ordered K$_{0.5}$Rb$_{0.5}$SeO$_{4}$F (P1, no. 1) (-2% (010) biaxial strain) was studied in PBEsol, where its calculated lowest direct bandgap equals 3.040 eV.
In experiments on unstrained Bi2Te3 (R-3m), the smallest direct gap is 0.18 eV and the hole mass is 0.21 m_e (300 K). Within HSE06+D3, rhombohedral Bi2Te3 (R-3m) (+2.4% uniaxial strain along [0001], other dimensions held) is found to have a calculated lowest direct bandgap of 0.987 eV, a directionally averaged hole effective mass (harmonic mean) of 0.283 m_e, an energy relative to the unstrained structure of 1.670 meV per atom and a uniaxial normal stress (compression negative) of 0.499 GPa.
Cs2CaZn2S4 (C2/m) (+2% uniaxial strain along [010]) was studied in MGGAC, where its calculated lowest direct bandgap equals 3.615 eV.
Si$_{2}$CN$_{4}$ (Aea2, no. 41) (-1% [010] uniaxial strain) was studied in DD-RSH-CAM, where its calculated lowest direct bandgap equals 7.537 eV.
B$_{4}$P$_{3}$Bi (I-42m, no. 121) was studied in SOGGA11, where its calculated lowest direct bandgap equals 0.648 eV.
In experiments on unstrained Y3GaO6 (Cmc21), the band gap is 5.49 eV (powder, UV-visible absorption). Within HSE06, Y$_{3}$GaO$_{6}$ (Cmc2$_{1}$, no. 36) (+2% (001) biaxial strain) is found to have a calculated lowest direct bandgap of 5.324 eV, an energy relative to the unstrained structure of 8.790 meV per atom and a mean in-plane stress σ$_{∥}$ (positive = tensile) of 5.097 GPa.
Within HSE06, Cd2Mg2Se3Te (P3m1) is found to have a calculated lowest direct bandgap of 1.381 eV and a median energy of optical excitations of 6.104 eV.
sinoite (Si$_{2}$N$_{2}$O) ([100]–[010] shear strain: +3.6%) was studied in PBEsol0, where its calculated lowest direct bandgap equals 7.221 eV.
In experiments on N2 (Pa-3), the optical gap is 8.5 eV (film, 6 K, VUV absorption). Within r2SCAN+D3(BJ), N (P63/mmc) (at 1.5 GPa) is found to have a calculated lowest direct bandgap of 6.959 eV.
Within LDA, trigonal SrPbZn2O2S2 (No. 156) is found to have a calculated lowest direct bandgap of 2.140 eV.
Within HSEsol, Cs$_{3}$ReO$_{4}$ (Imm2, no. 44) is found to have a calculated lowest direct bandgap of 3.015 eV and a directionally averaged hole effective mass (harmonic mean) of 2.888 m_e.
Within HISS, Pb$_{2}$Bi$_{2}$S$_{3}$Po$_{2}$ (P-3m1, no. 164) is found to have a calculated lowest direct bandgap of 0.768 eV.
SiH$_{8}$ (I-4m2, no. 119) (2 GPa) was studied in HSE06+D3, where its calculated lowest direct bandgap equals 8.320 eV and its directionally averaged hole effective mass (harmonic mean) equals 1.889 m_e.
Pb$_{2}$BiTaO$_{6}$ (C2/m, no. 12) was studied in rev-vdW-DF2, where its calculated lowest direct bandgap equals 2.281 eV.
C14H8S2 (P21/c) (at 8 GPa) was studied in DD-RSH-CAM, where its calculated lowest direct bandgap equals 3.156 eV.
Within HSE06, Zn$_{3}$STe$_{2}$ (P3m1, no. 156) is found to have a calculated lowest direct bandgap of 1.214 eV.
Within r2SCAN, Ba$_{2}$MnN$_{3}$ (P-1, no. 2) is found to have a calculated lowest direct bandgap of 0.370 eV.
KLaTi2O6 (Amm2) (started as Amm2) was studied in B3LYP, where its calculated lowest direct bandgap equals 3.933 eV.
Al2Ga6P2Sb5As (Cm) was studied in M06-SX, where its calculated lowest direct bandgap equals 0.608 eV.
AlF$_{2}$Br (C2/m, no. 12) was studied in PBEsol+D3(BJ), where its calculated lowest direct bandgap equals 4.455 eV.
CsPbI3 (Cmcm) was studied in GW (G0W0 from r2SCAN), where its calculated lowest direct bandgap equals 3.718 eV.
InAlS$_{2}$Se (Cmc2$_{1}$, no. 36) (+3% (010) biaxial strain) was studied in r2SCAN+D3(BJ), where its calculated lowest direct bandgap equals 1.852 eV.
MgB$_{4}$ (Pnma, no. 62) (+3.6% (001) biaxial strain) was studied in HSE06, where its calculated lowest direct bandgap equals 0.765 eV, its directionally averaged hole effective mass (harmonic mean) equals 0.173 m_e, its energy relative to the unstrained structure equals 21.59 meV per atom and its mean in-plane stress σ$_{∥}$ (positive = tensile) equals 10.63 GPa.
Within PBE0@PBE, ordered Ba$_{0.5}$Sr$_{0.5}$ZrO$_{3}$ (Imm2, no. 44) (uniaxially strained by +2% along [100], zero transverse strain) is found to have a calculated lowest direct bandgap of 6.025 eV.
C$_{7}$H$_{4}$BrNO (P2$_{1}$, no. 4) was studied in GW (G0W0 from PBEsol), where its calculated lowest direct bandgap equals 5.035 eV.
Within HSE06, Sc$_{2}$MoO$_{6}$ (I-42m, no. 121) is found to have a calculated lowest direct bandgap of 4.776 eV.
CaSnTeO6 (P312) was studied in RS-DDH, where its calculated lowest direct bandgap equals 5.963 eV.
BeP$_{2}$ (P2$_{1}$/c, no. 14) (5 GPa) was studied in HSE06, where its calculated lowest direct bandgap equals 1.743 eV.
Ga5P3Se3 (Pmm2) was studied in LDA, where its calculated lowest direct bandgap equals 0.589 eV.
Within HSE06+D3, C$_{14}$H$_{14}$I$_{2}$N$_{2}$OZn (P-1, no. 2) is found to have a calculated lowest direct bandgap of 2.902 eV.
Within PBE0, ordered HgS$_{0.125}$Se$_{0.875}$ (P3m1, no. 156) (in the Cd$_{8}$SSe$_{7}$ lattice) (remark: doubtful: the k-mesh, or the interpolation on it, may be too coarse) is found to have a calculated lowest direct bandgap of 0.336 eV.
NaNbS$_{3}$ (Amm2, no. 38) was studied in HSE06, where its calculated lowest direct bandgap equals 1.470 eV.